Computed values

r2SCAN+rVV10 predicts that K2AgSbBr6 (space group Fm-3m) has a density-of-states mass of the electrons of 0.70 mₑ, an electron mass in the lightest direction of 0.28 mₑ, an electron mass in the heaviest direction of 0.28 mₑ, an electrons' distance to the next band at their edge of 2.46 eV, a density-of-states mass of the holes of 0.94 mₑ and a hole mass in the lightest direction of 0.34 mₑ.
r2SCAN+D4 gives Ge3Te2Se (space group P3m1) a volume of 26.4 Å³ per atom.
r2SCAN with spin-orbit coupling gives Be3ZnPo4 (space group R3m) a spin splitting at the valence edge in r2SCAN of 0.000 meV, a Rashba coefficient of the valence edge in r2SCAN of 0.00 eV Å, a spin splitting at the conduction edge in r2SCAN of 2 meV, a Rashba coefficient of the conduction edge in r2SCAN of 0.42 eV Å and a share of the conduction edge's spins on one axis in r2SCAN of 50 %.
r2SCAN meta-GGA predicts that LuSiS (space group P4/nmm) has a density of 6.88 g/cm³, an energy above competing phases of 108 meV/atom, a cohesive energy of 5.36 eV/atom and a states at Fermi level of 0.27 per eV per atom.
DD-r2SCANH with spin-orbit coupling predicts that Ca2H3I (space group P-3m1, #164) has a theoretical band gap of 3.14 eV.
r2SCAN meta-GGA predicts that Hf2MoB2 (space group P4/mbm, #127) has a density of 11.84 g/cm³, a cohesive energy of 6.81 eV/atom and a states at Fermi level of 0.452 per eV per atom.
DFT (PBEsol) predicts that LiAsP2O7 (space group P21, #4) has a density of 2.88 g/cm³.
phonons alone in PBEsol, at 300 K predicts that Pt5AlP (space group P4/mmm, #123) has a mean free path of electrons at 300 K of 22.6 nm.
r2SCAN+rVV10 predicts that AgCrTiS4 (space group P2/m, #10) has a formation energy of -1.06 eV per atom.
r2SCAN+rVV10 predicts that wurtzite cadmium(II) telluride has a net magnetic moment of 0.00 μB per atom.
HSE06 hybrid DFT gives TlLu2CuTe4 (space group R3m, #160) a theoretical band gap of 0.81 eV.
r2SCAN+rVV10 gives Hg5Re2O10 (space group P21/c, #14) a density-of-states mass of the electrons of 0.45 mₑ, an electron mass in the lightest direction of 0.25 mₑ, an electron mass in the heaviest direction of 1.01 mₑ, an electrons' distance to the next band at their edge of 1.38 eV, a density-of-states mass of the holes of 2.78 mₑ and a hole mass in the lightest direction of 2.62 mₑ.
r2SCAN meta-GGA predicts that RbBr3 (rubidium tribromide) (space group Pnnm, #58) has a formation energy of -1.05 eV per atom. In the lab, RbBr3 (Pnma) shows a formation enthalpy of -100 kcal/mol (298 K).
r2SCAN, for the best-conducting or the mean polarisation predicts that MgPd2Sn2 (space group P-4m2, #115) has an energy of the lowest plasmon for the best-conducting or the mean polarisation of 7.20 eV.
r2SCAN meta-GGA predicts that CuNbCl6 (space group R-3, #148) (remark: without LO-TO splitting) has a highest zone-center phonon frequency of 360 cm⁻¹.
r2SCAN meta-GGA gives Li2PdSn (space group F-43m, #216) a resistivity at 300 K of a square wire 8 nm wide in r2SCAN of 19.3 μΩ cm.
r2SCAN meta-GGA predicts that ordered Mg0.5Hg0.5SnS2 (space group I-42m, #121) has a density of 5.67 g/cm³, an energy above competing phases of 256 meV/atom, a cohesive energy of 3.03 eV/atom and a states at Fermi level of 0.04 per eV per atom.
DFT (PBEsol) gives AcBiTe (space group I4/mmm, #139) (wavelength: 555, thickness: 200) a least plasma energy over polarisations of 1.62 eV, a ratio of the second-greatest to the greatest of the three principal plasma energies of 1, a reflectance at 555 nm of 31 %, a plasmonic quality −ε1/ε2 at 555 nm of 0.00, a lightness L* of 62 and a redness a* of -6.
rev-vdW-DF2 gives PbGeO3 (lead metagermanate) (space group R-3, #148) a density of 6.99 g/cm³ and an energy above competing phases of -5 meV/atom. When PbGeO3 (phase not stated) is measured, the density is 6.54 g/cm³ (single crystal).
r2SCAN meta-GGA gives ScF3 (scandium(III) fluoride) (space group P-3c1, #165) a bulk modulus of 160 GPa. Experiment gives ScF3 (Pm-3m) a bulk modulus of 60 GPa (powder, high-pressure diffraction in silicone oil).
r2SCAN with independent particles and HSE06's gap, where absorption reaches 1 per μm gives LiMoAsO6 (space group R3) (remark: by direct transitions alone, 0.53 eV above the indirect gap) a photon energy at which absorption reaches 1 per μm of 3.73 eV.
PBEsol, Reuss's bound at 300 K predicts that LaMg4Cu (space group P-62m, #189) has a Reuss bulk modulus at 300 K by PBEsol of 43.2 GPa.
anisotropic Eliashberg theory in PBEsol gives MgTiRh2 (space group Fm-3m) a superconducting temperature by anisotropic Eliashberg theory of 0.0 K.
DFT (PBEsol) gives hafnium tin carbide MAX phase a mean linear thermal expansion at 300 K in the full quasi-harmonic approximation by PBEsol of 7.5 10⁻⁶/K, a share of the other modes' expansion at 300 K that stiffening modes cancel, by PBEsol of 0.0 % and a mismatch with 8 × 10⁻⁶/K of the mean linear thermal expansion from 300 to 1000 K by PBEsol of 0.0 10⁻⁶/K. Measurements on it find a linear thermal expansion coefficient of 8.1 10⁻⁶/K (211 MAX phase, polycrystal, dilatometry).